Formula & Symmetry & System & Theory & Remark & Magnetic moment per atom [μ_B/atom] & experimental value \\
\hline
D022 VPt$_3$ & I4/mmm & (100) in-plane biaxial strain of +3% & DFT (LDA) & - & 0.10 & unstrained VPt3 (I4/mmm): saturation moment per atom = 0.025 μB (4.2 K, high-field magnetization to 150 kOe) \\
RuPtNi2Ge2 & P4mm & - & DFT (LDA) & - & 0.00 & - \\
MgFe2O3 & C2/m & at 3 GPa & N12 & not the ground state & 0.00 & - \\
Na$_2$TiCrS$_4$ & P2/m & with the lattice vectors of Na$_2$TiCrSe$_4$ & DFT-r2SCAN & - & 0.50 & - \\
CoAg$_2$SnTe$_4$ & I$\bar{4}$2m & - & MS0 & not the ground state & 0.36 & - \\
MnFe$_7$N$_2$ & I4/mmm & - & DFT (LDA) & - & 2.09 & - \\
VSSe & P6$_3$mc & - & rVV10 & - & 0.26 & - \\
FeIr7 & Fm-3m & at 10 GPa & AM05 & not the ground state & 0.37 & - \\
Fe$_3$N (triiron nitride) & P6$_3$22 & - & v2-sregTM & - & 1.62 & net moment = 1.5 μB/atom \\
ScIrCo$_4$ & F$\bar{4}$3m & - & DFT-HSE06 & - & 1.27 & - \\
MgVI$_4$ & R$\bar{3}$m & +3.6% uniaxial deformation along [11$\bar{2}$0], cell otherwise fixed & rVV10 & - & 0.50 & - \\
Ti$_2$CuPdAl$_2$ & C2/m & with the lattice vectors of Zr$_2$CuPdAl$_2$ & DFT-r2SCAN & - & 0.49 & - \\